NbPd$_3$ (P6$_3$/mmc) / DFT (r2SCAN) / formation energy from the elements: -0.41 eV per atom
Tl2ZrTeO6 (R3) / DFT (r2SCAN) / crystal density: 6.53 g/cm³ / E$_{compound}$ − E$_{competing}$ phases: 22 meV atom⁻¹ / cohesion energy: 4.72 eV per atom
CrB-type TaB / DFT (PBEsol) / cell volume per atom: 11.1 Å³ per atom; vs experimental value: volume = 11.21 Å³/atom (diffraction)
Cu$_2$ZrSe$_3$(20-1) slab (C2/m) / DFT (r2SCAN) (remark: on (20−1), nearest to Cu and Se) / H$_2$ dissociated-state energy with the fragments next to each other (r2SCAN meta-GGA): 1.00 eV
LiCd$_3$InS$_5$ (Pm) / HSE06+D3 / formation energy from the elements: -0.81 eV per atom
SrTh$_2$(CN$_2$)$_2$N$_2$ (R-3m) / hybrid DFT (HSE06) / theoretical bandgap energy: 2.96 eV
Ba$_2$Gd$_5$Sb$_3$Te$_4$ (R-3m) / DFT (r2SCAN) (remark: the magnetic order is undecided) / largest atomic magnetic moment: 7.11 Bohr magnetons / saturation magnetization: 0.00 T / absolute DOS spin polarization at E$_F$: 0.00 % / energetic preference for ferromagnetism over the lowest-lying alternative ordering: -10 meV per magnetic atom
Fe$_3$AlB$_4$ (Pmmm) / DFT (r2SCAN) / crystal density: 5.81 g/cm³ / E$_{compound}$ − E$_{competing}$ phases: 86 meV atom⁻¹ / cohesion energy: 5.47 eV per atom / density of states at the Fermi level: 0.31 per eV per atom